First-principles data

* HfSn2SSe5 (P3m1), +1.5% uniaxial strain along [1-100], other dimensions held: B1WC computed band gap 1.44 eV
* FrLiHgTe2 (No. 119): SCAN cell volume per atom 34.3 Å³ per atom
* W2MoSiC4 (No. 156), P3m1 order with 10% unlike pairs: HSE electronic density of states near the Fermi level (within about 0.4 eV) 0.390 states/eV per atom
* Ta4VPd (No. 38), +3% uniaxial strain along [100]: r²SCAN distance from tantalum to the furthest atom in its first coordination sphere 3.345 angstrom, ⟨ε_⊥⟩ -1.124 %
* D03 trimanganese silicide, +1% biaxial strain in the (001) plane, other dimensions held: PBEsol+DMFT largest local d moment surviving at long times in the paramagnet 2.283 μ_B, max. d-shell μ_inst 2.742 μ_B
* Ba2CrNbO6 (Fm-3m): DD-r2SCANH (remark: not the ground state) maximum site-projected spin moment 2.816 μ_B
* Bi2Ge2S7 (No. 12): r²SCAN mass density 4.520 g/cm3, average nearest-neighbor distance 2.307 angstrom, a 9.026 angstrom, cell parameter along the b axis 10.86 angstrom, c 5.997 angstrom, lattice angle β of the conventional cell 100.1 °
* Sr3GeO (No. 62): CHGNet 0.3.0+D3(BJ) (machine-learned potential) cell volume per atom 25.5 Å³ per atom; vs measured: volume 25.73 Å³/atom (diffraction)
* Hf6Al2O (No. 164): MACE-MPA-0 (machine-learned potential) lowest q = 0 optical phonon frequency ν_opt (minus sign if imaginary) 53.09 cm^-1
* Y3As2Bi (No. 164): r²SCAN a 4.207 angstrom, c 20.97 angstrom, mass density 6.464 g/cm3, average nearest-neighbor distance 2.955 angstrom
* In3Ga3P2As4 (P3m1): GGA-PBEsol enthalpy of formation -0.24 eV/atom
* Rh2Ni3 (No. 139): MN15-L net spin moment 0.92 Bohr magnetons per atom
* HfPt3Si4 (No. 6): HSE electronic density of states near the Fermi level (within about 0.2 eV) 0.243 states/eV per atom
* Mg2Fe3Ga (No. 166): r²SCAN mass density 5.308 g/cm3, average nearest-neighbor distance 2.650 angstrom, a 5.006 angstrom, c 12.36 angstrom, Fe-site bond length averaged over the 6 nearest neighbours 2.508 angstrom
* Ta2WPtSe8 (P-6m2): rev-vdW-DF2 cell volume per atom 21.4 Å³ per atom
* ordered Sn3.5Si0.5Pb3 (No. 160): LAK electronic density of states near the Fermi level (within about 0.4 eV) 0.170 states/eV per atom
* B3 beryllium sulphide, -1.5% biaxial strain in the (111) plane: HSE06+BSE refractive index at 589 nm including excitonic effects 2.519
* Nb4Mo3Ru (No. 47): r²SCAN distance from niobium to the furthest atom in its first coordination sphere 2.807 angstrom
* NbCoNi2Al4 (No. 123): PET-OMat-S (machine-learned potential) polycrystalline shear modulus in the Voigt-Reuss-Hill approximation 68.47 GPa, Young's modulus (Voigt–Reuss–Hill average) 177.9 GPa, elastic tensor component C11 245.6 GPa, elastic tensor component C12 91.61 GPa, elastic tensor component C13 115.7 GPa, elastic tensor component C33 193.1 GPa
* LaIr2AsSi (No. 107): GGA-PBEsol elastic tensor component C33 231.1 GPa, elastic tensor component C44 91.11 GPa, Poisson's ratio from the Hill-averaged bulk and shear moduli 0.253, polycrystalline longitudinal elastic wave velocity v_l 4.912 km s⁻¹, polycrystalline transverse sound velocity 2.823 km s⁻¹, Debye temperature derived from elastic moduli 359.0 K
* Cu2HgSnS2Te2 (No. 42): MACE-MPA-0 (machine-learned potential) lowest q = 0 optical phonon frequency ν_opt (minus sign if imaginary) 31.42 cm^-1
* LiYTi2O6 (R3): HSE mass density 4.404 g/cm3, average nearest-neighbor distance 1.925 angstrom, a 5.275 angstrom, c 13.50 angstrom, Y-site bond length averaged over the 6 nearest neighbours 2.288 angstrom
* LiHTe (No. 26), +1.5% biaxial strain in the (100) plane: BLYP computed band gap 1.90 eV
* PaRu2In (No. 225): GGA-PBEsol a 6.601 angstrom, mass density 12.65 g/cm3, average nearest-neighbor distance 2.858 angstrom, shortest Pa–neighbor distance in the first coordination shell 2.858 angstrom, distance from protactinium to the furthest atom in its first coordination sphere 2.858 angstrom